According to DFT-LDA, TiPtAl2 (space group Fm-3m) (remark: doubtful: it includes the strain energy of another functional's geometry) has a formation enthalpy of -0.60 eV atom⁻¹. At the DFT (PBEsol) level, hexagonal B₄YZr (space group P6/mmm) shows a calculated VBM–CBM gap of 0.00 eV. At the PBEsol+SOC level, orthorhombic BaCuSbSn (space group Cmcm) shows a calculated VBM–CBM gap of 0.00 eV. At the r2SCAN meta-GGA level, rhombohedral B₂O₆PtSr (space group R3̄) (remark: without LO-TO splitting) shows a top zone-centre optical mode of 1277 cm-1. According to r²SCAN+D3(BJ)-ATM, cubic Ag₃LiSe₄Ti (space group P4̄3m) has a formation enthalpy of -0.69 eV atom⁻¹. According to MACE-MPA-0 (machine-learned potential), B2 AuZn (remark: without LO-TO splitting) has a top zone-centre optical mode of 125 cm-1. According to PBEsol+SOC, tetragonal AlCdIr₂ (space group P4/mmm) (on the lattice of Ir2ZnAl) has a calculated VBM–CBM gap of 0.00 eV. According to mBJ, orthorhombic ordered Sn₀.₂₅Si₀.₇₅ (space group Pmmn) (-4.5% uniaxial strain along [010]) has a calculated min. direct gap of 0.808 eV. At the DFT (PBEsol) level, Ca4MgAg (space group P4/mmm) (remark: without LO-TO splitting) shows a top zone-centre optical mode of 193 cm-1. According to DFT (PBEsol), trigonal Co₂CuNi₃ (space group P3̄m1) has a lowest optical phonon frequency at Γ (imaginary shown as negative) of 42.13 cm-1. At the SCAN level, rhombohedral Ge₂La (space group R3̄m) shows a formation enthalpy of -0.63 eV atom⁻¹. At the DFT (PBEsol) level, zincblende BeSe (space group F4̄3m) (+3.38% shear strain between [001] and [110]) shows a strain energy of 4.054 meV per atom and a tangential stress of 2.270 GPa. According to HSE06 hybrid DFT, rhombohedral In₂P₂Sr (space group R3̄m) (on the lattice of CaIn2P2) has a calculated VBM–CBM gap of 1.17 eV. According to DFT-LDA, tetragonal Cu₂Rh (space group I4/mmm) has a resistivity–mean free path product in the basal plane of 5.492 10⁻¹⁶ Ω m² and a ρλ figure of merit for c-axis transport of 12.16 10⁻¹⁶ Ω m². At the HSE06 hybrid DFT level, CdSnO3 (space group P21/m) (-2.25% uniaxial strain along [010]) shows a calculated VBM–CBM gap of 2.43 eV. In the lab, unstrained CdSnO3 (Pnma) shows an optical gap of 3.0 eV (at an unstated temperature). At the r2SCAN meta-GGA level, ZrTa2W3 (space group P2/m) shows a mass density of 16.05 g/cm³, a ⟨d_NN⟩ of 2.794 Å, an a-axis length of 2.842 Å, a unit-cell edge length b of 4.549 Å, a c lattice constant of 8.042 Å and a β (conventional cell) of 90.52 deg. According to HSE06 hybrid DFT, tetragonal AlNbO₄ (space group I4₁md) (+0.75% shear strain between [001] and [100]) has a calculated min. direct gap of 3.759 eV, a strain energy of 0.223 meV per atom and a tangential stress of 0.924 GPa. At the rMS-RPBEl level, monoclinic Mg₂O₄V (space group C2/m) (remark: doubtful: it includes the strain energy of another functional's geometry) shows a formation enthalpy of -2.37 eV atom⁻¹. According to WC, tetragonal Al₅Rh₄Ru (space group P4/mmm) (on the lattice of RuCo4Al5) has a D(E) averaged from about 0.2 eV below to about 0.2 eV above E_F of 0.204 states/eV per atom. According to r2SCAN meta-GGA, tetragonal Ga₂NbRh₃ (space group P4/mmm) has a D(E) averaged from about 0.2 eV below to about 0.2 eV above E_F of 0.321 states/eV per atom. According to DFT (PBEsol), tetragonal CdHg₂MgS₄ (space group I4̄2m) has an average electron effective mass of 0.10 m_e. At the PET-MAD-S 1.6 (machine-learned potential) level, L21 Fe₂GaV (-2.25% biaxial strain in the (001) plane) shows a cell volume per atom of 11.0 Å³/atom. At the DFT (PBEsol) level, tetragonal CuFSrTe (space group P4/nmm) (+2.4% uniaxial strain along [100], other dimensions held) (remark: doubtful) shows an average electronic part of the relative permittivity of 6.950 and a polarization-averaged long-wavelength refractive index of 2.636. According to DFT (PBEsol), orthorhombic HfS₈V₂W (space group Pmm2) (on the lattice of V2TiWS8) has a total magnetic moment per atom of 0.11 μ_B/atom.